First-principles data

triclinic NaCuMn₂F₈ (space group P1̄, #2) was studied in r2SCAN, where its max. atomic moment equals 4.08 μB, its magnetisation μ0M equals 0.63 T and its energy change from FM to the most stable non-FM ordering equals -61 meV per magnetic atom. tetragonal Sr₂ZrTiO₆ (space group I4/m, #87) was studied in PBE, where its atomic volume equals 13.2 A^3/atom. Within r2SCAN, orthorhombic Li₄CuZnO₄ (space group Imm2, #44) is found to have a calculated band gap Eg of 1.45 eV. Within r2SCAN, tetragonal TlMoO₃ (space group P4mm, #99) is found to have a max. atomic moment of 0.35 μB, a magnetisation μ0M of 0.00 T and an energy change from FM to the most stable non-FM ordering of -79 meV per magnetic atom. Within r2SCAN, Zr6CoSb2 (space group P-62m) is found to have a magnetic moment of 0.00 μB/atom. orthorhombic Li₂RuSbO₆ (space group Pnn2, #34) was studied in r2SCAN, where its formation energy from the elements equals -1.64 eV per atom. Within r²SCAN+rVV10, cubic CsNiI₃ (space group Pm3̄m, #221) is found to have an atomic volume of 34.5 A^3/atom. In the lab, CsNiI3 (P63/mmc) shows a volume of 36.41 Å³/atom (100 K, diffraction). monoclinic CaLuRu₂B₄ (space group P2₁/m, #11) was studied in r2SCAN, where its calculated density equals 7.87 g/cm3, its E_coh per atom equals 5.99 eV per atom and its density of states at the Fermi level equals 0.52 per eV per atom. orthorhombic ScVNi₂H₆ (space group Amm2, #38) was studied in r2SCAN, where its max. atomic moment equals 1.31 μB, its magnetisation μ0M equals 0.00 T, its magnitude of the spin polarisation P at the Fermi energy equals 0.0 % and its energy change from FM to the most stable non-FM ordering equals -102 meV per magnetic atom. Within r2SCAN, monoclinic TlRu₂O₄(AsO₄) (space group C2, #5) is found to have a magnetic moment of 0.00 μB/atom. Within r²SCAN+U, Y2NiMnO6 (space group P21/c) is found to have an atomic volume of 10.8 A^3/atom. Within PBE, ScAu2 (space group I4/mmm) is found to have a formation energy from the elements of -0.83 eV per atom. Measurements on it find a formation enthalpy of -0.8644 eV/atom (high-temperature direct synthesis calorimetry).